Computed values

We ran GFN1-xTB (tight binding) on trigonal NbMoS₃Se in P3m1, trigonal (P = 3 GPa) and found that its average volume per atom is 16.5 Å3/atom.
We ran PBE+D3(BJ) on monoclinic BiSbSeTe₂ in Cm, monoclinic (ε_biax = +4.5% in the (001) plane) and found that its average volume per atom is 32.1 Å3/atom.
When L10 NiCu in P4/mmm, tetragonal (uniaxial strain ε = -0.5% along [110]) is calculated with LDA, the average volume per atom is 10.4 Å3/atom.
We ran PBEsol on hexagonal GaCrP in P6̄2m, hexagonal (uniaxial strain ε = +0.8% along [11̄00]) and found that its average volume per atom is 12.8 Å3/atom.
We ran PBEsol on tetragonal selenious anhydride (SeO₂) in P4₁2₁2, tetragonal and found that its average volume per atom is 14.0 Å3/atom. When SeO2 (P42/mbc) is measured, the volume is 14.58 Å³/atom (139 K, diffraction).
When alpha-quartz silicon(IV) oxide is calculated with Vashishta (force field), the average volume per atom is 12.6 Å3/atom. As measured, it has a volume of 12.57 Å³/atom (diffraction).
We ran CHGNet 0.3.0 (machine-learned potential) on monoclinic ordered Zr₀.₅Ti₀.₅O₂ in P2₁/m, monoclinic (remark: doubtful: the cell's symmetry or starting geometry may have kept it from a lower structure) and found that its average volume per atom is 12.2 Å3/atom.
We ran PET-OMat-S (machine-learned potential) on monoclinic TaNbV₂O₁₀ in Pm, monoclinic and found that its average volume per atom is 16.6 Å3/atom.
When Bi2O2Se in I4/mmm (+1.2% biaxial strain in the (110) plane) is calculated with PBEsol, the average volume per atom is 18.5 Å3/atom. In experiments on unstrained Bi2O2Se (I4/mmm), the volume is 18.49 Å³/atom (diffraction).
We ran SevenNet-l3i5+D3(BJ) (machine-learned potential) on cubic cesium cadmium trichloride in Pm3̄m, cubic (ε_biax = +1.5% in the (001) plane) and found that its average volume per atom is 29.8 Å3/atom. In the lab, unstrained CsCdCl3 (Pm-3m) shows a volume of 28.12 Å³/atom (diffraction).
When CsAlO2 in Fd-3m is calculated with r2SCAN, the average volume per atom is 16.9 Å3/atom. Measurements on it find a volume of 16.60 Å³/atom (diffraction).
When trigonal ordered Sn₀.₂₅Si₀.₂₅Ge₀.₅ in P3m1, trigonal (uniaxial strain ε = +1.5% along [11̄00]) is calculated with PBE, the average volume per atom is 26.1 Å3/atom.